{"formula": "SrGeTeS6", "sg": "P312", "xc": "r2SCAN", "D_calc [g cm⁻³]": 3.551, "average nearest-neighbor distance [angstrom]": 2.465, "unit cell dimension a [angstrom]": 6.274, "lattice parameter c [angstrom]": 6.588, "mean distance d_avg of the 2 nearest atoms from the S site [angstrom]": 2.434}
{"formula": "Sr2SnS4", "sg": "Ama2", "case": "+2% uniaxial strain along [100]", "experimental value": "unstrained Sr2SnS4 (Ama2): volume 26.61 Å³/atom (diffraction)", "xc": "PET-OMAD-S (machine-learned potential)", "cell volume per atom [Å^3/atom]": 26.4}
{"formula": "ferroelectric orthorhombic hafnia", "case": "+2% biaxial strain parallel to (001)", "experimental value": "unstrained HfO2 (phase not stated): band gap 5.65 eV (indirect)", "xc": "HSE06", "theoretical VBM–CBM gap [eV]": 6.04}
{"formula": "GaInCu2O4", "sg": "P-3m1", "xc": "WC", "theoretical VBM–CBM gap [eV]": 0.42}
{"formula": "VOS", "sg": "Pmn21", "xc": "PBEsol", "D_calc [g cm⁻³]": 4.148, "average nearest-neighbor distance [angstrom]": 1.978, "unit cell dimension a [angstrom]": 2.964, "b [angstrom]": 5.381, "lattice parameter c [angstrom]": 4.970, "mean distance d_avg of the 2 nearest atoms from the S site [angstrom]": 2.251}
{"formula": "ReMo2NbS8", "sg": "P-6m2", "case": "-0.75% biaxial strain parallel to (0001)", "xc": "PBE+D3(BJ)", "relative change in the (0001) interplanar spacing [%]": 0.238}
{"formula": "Ga3InTeSe3", "sg": "P3m1", "xc": "HSE06", "theoretical VBM–CBM gap [eV]": 0.60}
{"formula": "B1 zirconium mononitride", "xc": "PBE", "density of states within about 0.2 eV of the Fermi energy [states/eV per atom]": 0.340, "mean Fermi speed [10⁵ m/s]": 10.06}
{"formula": "Al2Ga2N3As", "sg": "P3m1", "case": "[11-20] axis strained uniaxially by -1%", "xc": "CHGNet 0.3.0 (machine-learned potential)", "cell volume per atom [Å^3/atom]": 13.4}
{"formula": "Sn4C3Ge", "sg": "P-43m", "xc": "r2SCAN", "lowest ω_opt(Γ) (< 0 if imaginary) [cm⁻¹]": 97.44}
{"formula": "HfGeSi2O8", "sg": "Immm", "xc": "r²SCAN+rVV10", "hole effective mass (harmonic mean over directions) [m_e]": 1.506}
{"formula": "HZO", "sg": "Pmmn", "case": "-3% biaxial strain parallel to (001)", "xc": "PBEsol", "theoretical VBM–CBM gap [eV]": 4.31}
{"formula": "LaNaGe2O6", "sg": "I-42m", "xc": "MACE-MPA-0 (machine-learned potential)", "cell volume per atom [Å^3/atom]": 11.1}
{"formula": "TaLaBa2O6", "sg": "C2/m", "xc": "PW91", "cell volume per atom [Å^3/atom]": 16.5}
{"formula": "CuAsPCl", "sg": "P3m1", "xc": "PBE+D3(BJ)", "remark": "without LO-TO splitting", "highest optical phonon frequency at Γ [cm⁻¹]": 362}
{"formula": "Ti5NbC2N2", "sg": "C2", "case": "+2% biaxial strain parallel to (001)", "xc": "r2SCAN", "unit cell dimension a [angstrom]": 9.288, "b [angstrom]": 5.396, "lattice parameter c [angstrom]": 5.743, "D_calc [g cm⁻³]": 5.279, "average nearest-neighbor distance [angstrom]": 2.119, "shortest N–X distance (X in the first shell) [angstrom]": 2.107}
{"formula": "Mn2SSe", "sg": "C2/m", "case": "[001] axis strained uniaxially by +0.8%", "xc": "PBEsol", "remark": "doubtful: the gap is so narrow that the bands may be inverted", "hole effective mass (harmonic mean over directions) [m_e]": 0.194}
{"formula": "CoCrAs", "sg": "P4/nmm", "xc": "PET-OMat-S (machine-learned potential)", "cell volume per atom [Å^3/atom]": 13.0}
{"formula": "aluminum nitride", "sg": "Fm-3m", "case": "-1.6% biaxial strain parallel to (111)", "xc": "PET-MAD-S 1.6 (machine-learned potential)", "elastic strain energy [meV per atom]": 9.101, "direction-averaged in-plane stress σip (positive for tension) [GPa]": -11.34}
{"formula": "CrCoO3", "sg": "R32", "xc": "PBE", "cell volume per atom [Å^3/atom]": 9.2}
{"formula": "Pt2Ge", "sg": "P6_3/mmc", "xc": "PBE", "density of states within about 0.2 eV of the Fermi energy [states/eV per atom]": 0.534}
{"formula": "BiLiTl2Cl6", "sg": "P4/mmm", "xc": "PBEsol", "remark": "without LO-TO splitting", "highest optical phonon frequency at Γ [cm⁻¹]": 258}
{"formula": "calcite-type cadmium carbonate", "case": "ε_biax = -3.6% in the (10-10) plane, all other strains zero", "xc": "PBE", "εs": 12.4}
{"formula": "W3TaS8", "sg": "Pmm2", "case": "ε_biax = +2% in the (010) plane, all other strains zero", "xc": "LDA", "density of states within about 0.4 eV of the Fermi energy [states/eV per atom]": 0.208}
{"formula": "silver thiogallate", "sg": "P3m1", "experimental value": "AgGaS2 (I-42d): formation enthalpy -302.8 kJ/mol (298 K, EMF)", "xc": "PBE+D3(BJ)", "E_form [eV per atom]": -0.17}
{"formula": "TaTiC2", "sg": "R3m", "xc": "PBE", "cell volume per atom [Å^3/atom]": 13.7}
{"formula": "YGe2SbS5", "case": "isolated sheet", "xc": "PBE", "remark": "doubtful", "electron affinity [eV]": 4.75}
{"formula": "Ru6MgAs2P2", "sg": "Amm2", "case": "+2% biaxial strain parallel to (001)", "xc": "PBE", "cell volume per atom [Å^3/atom]": 14.8}
{"formula": "RhAl2", "sg": "P4/mmm", "case": "at the lattice parameters of Al2Cu", "xc": "PBE", "density of states within about 0.2 eV of the Fermi energy [states/eV per atom]": 0.437, "mean Fermi speed [10⁵ m/s]": 7.094}
{"formula": "NbTiO4", "sg": "I-4m2", "xc": "PBEsol", "DOS at EF [states/eV per atom]": 0.583, "electron spin polarization in an energy window around EF [%]": 65.85, "maximum atom-resolved spin moment [μB]": 0.401}
{"formula": "VMnAlC", "sg": "P-6m2", "xc": "MACE-MPA-0 (machine-learned potential)", "cell volume per atom [Å^3/atom]": 11.6}
{"formula": "SiSn", "sg": "P63mc", "case": "-1% uniaxial strain along [1-100]", "xc": "PBE", "remark": "without LO-TO splitting", "highest optical phonon frequency at Γ [cm⁻¹]": 340}